Simulation summary

LT-PtTiGe by DFT (PBE) (remark: doubtful: it includes the strain energy of another functional's geometry) -> E_f -0.86 eV per atom
MoWSi₄ [P2] by DFT (PBE) -> E_f -0.37 eV per atom
wurtzite ZnS by MACE-MPA-0 (machine-learned potential) -> E_f -0.81 eV per atom; vs experiment: ZnS (zinc blende, F-43m): formation enthalpy -203 kJ/mol (298 K)
Ta₁₂TiZr [R3̄] by PET-OMAD-S (machine-learned potential) -> E_f 0.03 eV per atom
TiZrSi₄ [F222] by DFT (PBEsol) -> E_f -0.63 eV per atom
rock-salt TiN [Fm-3m] by DFT (PBEsol) -> E_f -1.91 eV per atom; vs experiment: formation enthalpy -336.6 kJ/mol (NaCl type)
Al₇P₃Sb₄ [C2] by PET-OMat-S (machine-learned potential) -> E_f -0.32 eV per atom
SnHfS₄ [C2/m], sheet, 1 layer by PBE+D3(BJ) -> E_f -0.97 eV per atom
In₄Al₂As₅P [P1] by MS2 (remark: doubtful: it includes the strain energy of another functional's geometry) -> E_f -0.34 eV per atom
HgZn₃S₄ [P4̄3m] by PET-OMat-S (machine-learned potential) -> E_f -0.63 eV per atom
TiZr₃Te₄P₂, sheet by DFT (LDA) (remark: doubtful: it includes the strain energy of another functional's geometry) -> E_f -1.07 eV per atom
Ag₂Th [P6/mmm] by PET-OMat-S (machine-learned potential) -> E_f -0.18 eV per atom
Pd₃PtGe₄ [Cmc2₁] by DFT (r2SCAN) -> E_f -0.45 eV per atom
Ga3Te4 [Fd-3m] by revPBE (remark: doubtful: it includes the strain energy of another functional's geometry) -> E_f -0.18 eV per atom
Mn₂SrP₂ [P3̄m1] by MACE-MPA-0 (machine-learned potential) -> E_f -0.67 eV per atom
Sn₂SiGeO₈ [Immm] by DFT (r2SCAN) (remark: doubtful: it includes the strain energy of another functional's geometry) -> E_f -2.05 eV per atom
Al6P3Sb2As [C2] by r2SCAN+D3(BJ) (remark: doubtful: it includes the strain energy of another functional's geometry) -> E_f -0.48 eV per atom
Pt₂TeSe₃ [P2/m] by PBE+D3(BJ) -> E_f -0.37 eV per atom
Bi₂Ni₂BaO₈ [R3̄] by DFT (PBEsol) -> E_f -1.09 eV per atom
In₂NP [P3m1] by DFT (PBE) -> E_f 0.10 eV per atom
Ru₃NiSi₈ [Pm3̄m] by PET-OMat-S (machine-learned potential) -> E_f -0.32 eV per atom
AlGaP₂ [Pmc2₁] by WC -> E_f -0.49 eV per atom
AuAlC2N4 [C2/m] by DFT (PBE) (remark: doubtful) -> E_f -0.11 eV per atom
PdNiCo₄Fe₆ [I4/mmm] by LAK (remark: doubtful: it includes the strain energy of another functional's geometry) -> E_f -0.13 eV per atom
Ti₂GeO₆ [C2] by DFT (PBEsol) -> E_f -2.53 eV per atom
Cr₂WNbN₂ [P4/nmm] by DFT (r2SCAN) (remark: doubtful: it includes the strain energy of another functional's geometry) -> E_f -0.47 eV per atom
CdZn₃Te₄ [P4̄3m] by PET-MAD-S 1.6 (machine-learned potential) -> E_f -0.58 eV per atom
In2S3 [R-3c] by PET-OMat-S (machine-learned potential) -> E_f -0.53 eV per atom; vs experiment: In2S3 (SOL-A): formation enthalpy -85 kcal/mol, or -0.737 eV/atom (298 K)
alpha-MoB₂ by SevenNet-0 (machine-learned potential) -> E_f -0.37 eV per atom; vs experiment: formation enthalpy -96.2 kJ/mol (hexagonal, 298 K)
KRb₃Se₂Br₁₂ [P4̄m2] by PET-OMat-S (machine-learned potential) -> E_f -1.06 eV per atom
LaLi₄Rb [P6/mmm] by rSCAN (remark: doubtful: it includes the strain energy of another functional's geometry) -> E_f 0.20 eV per atom
SnNiCu₂ [P2₁/m] by SevenNet-0 (machine-learned potential) -> E_f -0.08 eV per atom; vs experiment: SnNiCu2 (alloy, Fm-3m): formation enthalpy -56.39 kJ/mol (298 K, tin solution drop calorimetry)